Calculations on cubic CaHfPb2O6 (F-43m) with OFR2 yield a me* of 0.36 m₀.
Calculations on rhombohedral Hf7Co6 (R-3m) with MACE-MPA-0 (machine-learned potential) yield an elastic modulus C44 of 29.72 GPa, a ν (Hill average) of 0.343, a longitudinal sound speed in the polycrystalline material of 4.178 km/s, a transverse wave speed cT in a polycrystalline solid of 2.041 km/s and a Debye temperature from elastic constants of 271.3 K.
Calculations on monoclinic Pt5Ni4 (C2/m) with PET-OMat-S (machine-learned potential) yield a G_Hill of 75.37 GPa, a VRH Young's modulus of 202.5 GPa, a ν (Hill average) of 0.343, a longitudinal sound speed in the polycrystalline material of 4.393 km/s, a transverse wave speed cT in a polycrystalline solid of 2.146 km/s and a Debye temperature from elastic constants of 300.4 K.
Calculations on hexagonal In3AuAl3Ge2 (P-62m) with MACE-MPA-0 (machine-learned potential) yield a softest optical mode frequency at q = 0 (negative if unstable) of 31.20 cm⁻¹.
Calculations on orthorhombic PtRh3Al (Imm2) with vdW-DF-cx yield a density of states within about 0.2 eV of the Fermi energy of 0.971 states/eV per atom.
With DFT (r2SCAN), we obtain for In3Ga3NP4As (P1) (-0.75% biaxial strain in the (010) plane) a ΔE vs. the undeformed cell of 1.193 meV atom⁻¹ and an average in-plane stress (σxx + σyy)/2 (tensile > 0) of -1.200 GPa.
With OFR2, we obtain for monoclinic CaTaO2 (C2/m) a theoretical energy gap of 0.00 eV.
Calculations on monoclinic CdSbSe2Cl (C2/m) with DFT (PBEsol) yield a softest optical mode frequency at q = 0 (negative if unstable) of 31.77 cm⁻¹.
With r2SCAN+D3(BJ), we obtain for monoclinic Sr2SnIrO6 (C2/m) a density of states within about 0.2 eV of the Fermi energy of 0.291 states/eV per atom, a near-EF spin polarization of -85.92 % and a largest on-site spin moment of 0.525 μB.
With hybrid DFT (HSE06), we obtain for monoclinic SrCaPtCuAl4 (C2) (chemically ordered, C2) a theoretical energy gap of 0.00 eV.
With HSEsol+SOC, we obtain for hexagonal Zr3PdNiCuAl3 (P-6) (biaxially strained by +0.75% in the (11-20) plane) a density of states within about 0.2 eV of the Fermi energy of 0.425 states/eV per atom.
Calculations on tetragonal Zn2SiTe4 (I-42m) with DFT (r2SCAN) yield a formation energy of -0.36 eV atom⁻¹.
With PBEsol+DMFT, we obtain for tetragonal CrN (I4/mmm) (-1% uniaxial deformation along [100]) a largest local d moment surviving at long times in the paramagnet of 2.664 μB and a maximum instantaneous local moment of a d shell of 2.915 μB.
With DFT (r2SCAN), we obtain for monoclinic Na2Li2MgZnTe4 (Cm) (+3.6% uniaxial deformation along [010]) a hole effective mass mh* harmonically averaged over directions of 0.587 m₀, a ΔE vs. the undeformed cell of 4.695 meV atom⁻¹ and a uniaxial stress σ (positive in tension) of 1.518 GPa.
With DFT (r2SCAN), we obtain for tetragonal Pb2Cd3SeTe4 (I4mm) (at p = 6 GPa) a ΔV/V0 of -9.582 %.
With PET-OMat-S (machine-learned potential), we obtain for orthorhombic Pt2Ni3CoAl6 (Amm2) a B0 of 168 GPa.
With optPBE-vdW, we obtain for MoCo4Al5 (P4/mmm) an average volume per atom of 12.4 Å³/atom.
Calculations on tetragonal Ti4Mn3Rh (P4/mmm) (-4.5% uniaxial deformation along [110], cell otherwise fixed) with DFT (r2SCAN) (remark: doubtful: the average over energy may be far from the value at the Fermi level itself, and can even change the other way) yield a density of states within about 0.2 eV of the Fermi energy of 0.762 states/eV per atom.
Calculations on tetragonal Cu3CoPtNi (P4mm) with DFT (PBEsol) yield an average volume per atom of 11.8 Å³/atom.
Calculations on trigonal KAcFeH6 (P3m1) with DFT (r2SCAN) yield a formation energy of -0.37 eV atom⁻¹.
Calculations on tetragonal K2SrCdSb2 (P-4m2) with hybrid DFT (HSE06) yield a theoretical energy gap of 1.17 eV.
Calculations on cubic ZrCu4Cd (F-43m) (in the ZrCu4Zn lattice) with r2SCAN-L yield a density of states within about 0.2 eV of the Fermi energy of 0.232 states/eV per atom.
Calculations on monoclinic C7H8N4Te (P21) with r2SCAN+D3(BJ) (remark: doubtful) yield a me* of 4.57 m₀.
With DFT (PBEsol), we obtain for trigonal SrRuFeO6 (P-31c) ((0001)-plane biaxial strain: -4.5%, cell clamped out of plane) (remark: doubtful) a net magnetic moment μ of 0.00 μ_B/atom.
With PET-OMat-S (machine-learned potential), we obtain for trigonal Hf3B2N (P-3m1) (+1.2% uniaxial deformation along [0001]) a ΔE vs. the undeformed cell of 1.364 meV atom⁻¹ and a uniaxial stress σ (positive in tension) of 2.736 GPa.
With DD-r2SCANH, we obtain for rhombohedral MgGeN2 (R-3m) (+1% uniaxial deformation along [1-100], cell otherwise fixed) a theoretical energy gap of 4.31 eV. As measured, MgGeN2 (Pna21) has a band gap of 4.28 eV (film, optical transmittance).
With SevenNet-l3i5 (machine-learned potential), we obtain for SrMgCu4Sn2 (R-3m) a formation energy of -0.19 eV atom⁻¹.
Calculations on cubic Cr (Im-3m) with DFT (PBEsol) yield an average volume per atom of 11.1 Å³/atom. When Cr (Im-3m) is measured, the volume is 11.99 Å³/atom (diffraction).
Calculations on trigonal W2CrTe4Se2 (P3m1) (FM state) with r2SCAN+rVV10 yield a lattice parameter along the a axis of 3.512 Å, a c-axis length of 20.89 Å, a theoretical density of 8.098 g/cm³ and a mean NN distance of 2.656 Å.
Calculations on cubic VAu3 (Pm-3m) with r2SCAN+rVV10 yield a theoretical energy gap of 0.00 eV.
With PET-OMat-S (machine-learned potential), we obtain for tetragonal Fe3Co4Si (I4/mmm) an elastic modulus C44 of 131.6 GPa, a ν (Hill average) of 0.306, a longitudinal sound speed in the polycrystalline material of 6.026 km/s, a transverse wave speed cT in a polycrystalline solid of 3.186 km/s and a Debye temperature from elastic constants of 472.4 K.
Calculations on MoWCoNi2Si4 (P1) with hybrid DFT (HSE06) yield a theoretical energy gap of 0.00 eV.